Calculated properties

According to DFT-r2SCAN, Zr₂Ti (#191) (remark: without LO-TO splitting) has a top zone-centre optical mode of 183 cm⁻¹.
At the DFT-PBEsol level, NbLuYAsO₈ (#119) (remark: without LO-TO splitting) shows a top zone-centre optical mode of 907 cm⁻¹.
At the DFT-PBEsol level, Ta₂ZrC (#194) (remark: without LO-TO splitting) shows a top zone-centre optical mode of 655 cm⁻¹.
According to DFT-r2SCAN, WO₃ (#113) (remark: without LO-TO splitting) has a top zone-centre optical mode of 1059 cm⁻¹.
According to SevenNet-0 (machine-learned potential), MnSr₂O₃ (#71) (+1% [010] uniaxial strain, lateral dimensions fixed) (remark: without LO-TO splitting) has a top zone-centre optical mode of 416 cm⁻¹.
According to PET-OMAD-S (machine-learned potential), Rh3Al5 (Fmm2) (remark: without LO-TO splitting) has a top zone-centre optical mode of 431 cm⁻¹.
At the HSE12s level, GaSn₂CuO₄ (#12) (+3% [001] uniaxial strain, lateral dimensions fixed) (remark: without LO-TO splitting) shows a top zone-centre optical mode of 646 cm⁻¹.
According to PET-OMAD-S (machine-learned potential), AlReGe (#129) (remark: without LO-TO splitting) has a top zone-centre optical mode of 403 cm⁻¹.
At the DFT-r2SCAN level, Co₄Ru₃Ni (#21) (remark: without LO-TO splitting) shows a top zone-centre optical mode of 249 cm⁻¹.
According to DFT-r2SCAN, Zn₄CdSeTe₄ (#44) (remark: without LO-TO splitting) has a top zone-centre optical mode of 210 cm⁻¹.
At the Stillinger-Weber (force field) level, HgCdS₂ (#160) (remark: without LO-TO splitting) shows a top zone-centre optical mode of 375 cm⁻¹.
According to DFT-r2SCAN, β-Nb2N (P-31m) (remark: without LO-TO splitting) has a top zone-centre optical mode of 578 cm⁻¹.
At the DFT-PBEsol level, ScCdS₂ (#166) (remark: without LO-TO splitting) shows a top zone-centre optical mode of 310 cm⁻¹.
At the DFT-PBEsol level, PtS (#131) (remark: without LO-TO splitting) shows a top zone-centre optical mode of 478 cm⁻¹.
According to DFT-PBEsol, Hf₂Na₂O₅ (#12) (uniaxially strained by +1.5% along [100]) (remark: without LO-TO splitting) has a top zone-centre optical mode of 800 cm⁻¹.
According to r2SCAN+D3(BJ), Sc₂MgGeN₄ (#121) (cell parameters taken from MgSc₂SiN₄) (remark: without LO-TO splitting) has a top zone-centre optical mode of 744 cm⁻¹.
At the DFT-PBEsol level, HfNH (#216) (remark: without LO-TO splitting) shows a top zone-centre optical mode of 1184 cm⁻¹.
At the DFT-PBEsol level, Ir4NbV3 (I4/mmm) (remark: without LO-TO splitting) shows a top zone-centre optical mode of 277 cm⁻¹.
According to rigid-ion Morse (force field), NiAs-type BaO ((101̄0) in-plane biaxial strain of +1%) (remark: without LO-TO splitting) has a top zone-centre optical mode of 455 cm⁻¹. In the lab, unstrained BaO (Fm-3m) shows a highest zone-centre phonon of 146 cm⁻¹ (infrared TO mode).
At the DFT-r2SCAN level, AlScN₂ (#160) (remark: without LO-TO splitting) shows a top zone-centre optical mode of 784 cm⁻¹.
According to DFT-r2SCAN, α-SrSiO3 (C2/c) (+3.6% biaxial strain in the (001) plane, other dimensions held) (remark: without LO-TO splitting) has a top zone-centre optical mode of 1115 cm⁻¹.
According to DFT-r2SCAN, Zn₂MgS₃ (#157) (remark: without LO-TO splitting) has a top zone-centre optical mode of 373 cm⁻¹.
At the PET-OMAD-S (machine-learned potential) level, Zn₃Be₂S₂Se₃ (#160) (remark: without LO-TO splitting) shows a top zone-centre optical mode of 582 cm⁻¹.
At the DFT-HSE06 level, Sn₂AlMgBa (#119) (+1.5% shear, axes [001] and [100]) (remark: without LO-TO splitting) shows a top zone-centre optical mode of 245 cm⁻¹.
According to DFT-HSE06, Y3AsTe2 (P-3m1) (-0.75% biaxial strain in the (0001) plane) (remark: without LO-TO splitting) has a top zone-centre optical mode of 214 cm⁻¹.
At the SevenNet-l3i5 (machine-learned potential) level, AlFe₂MoN (#123) (remark: without LO-TO splitting) shows a top zone-centre optical mode of 598 cm⁻¹.
At the DFT-r2SCAN level, BiSnIn₂Ni (#156) (remark: without LO-TO splitting) shows a top zone-centre optical mode of 184 cm⁻¹.
At the DFT-PBEsol level, BiTeS (#12) (+3.6% [010] uniaxial strain, lateral dimensions fixed) (remark: without LO-TO splitting) shows a top zone-centre optical mode of 180 cm⁻¹.
According to MACE-MPA-0 (machine-learned potential), MnK₂Cl₅Br (#107) (remark: without LO-TO splitting) has a top zone-centre optical mode of 320 cm⁻¹.
At the DFT-PBEsol level, Ga₃AlRb₄Si₂Ge₂ (#44) (remark: without LO-TO splitting) shows a top zone-centre optical mode of 428 cm⁻¹.
At the Stillinger-Weber (force field) level, Zn4SSeTe2 (Cm) (-3% uniaxial strain along [010]) (remark: without LO-TO splitting) shows a top zone-centre optical mode of 415 cm⁻¹.
According to DFT-r2SCAN, GaRh₂BaAs (#107) (remark: without LO-TO splitting) has a top zone-centre optical mode of 260 cm⁻¹.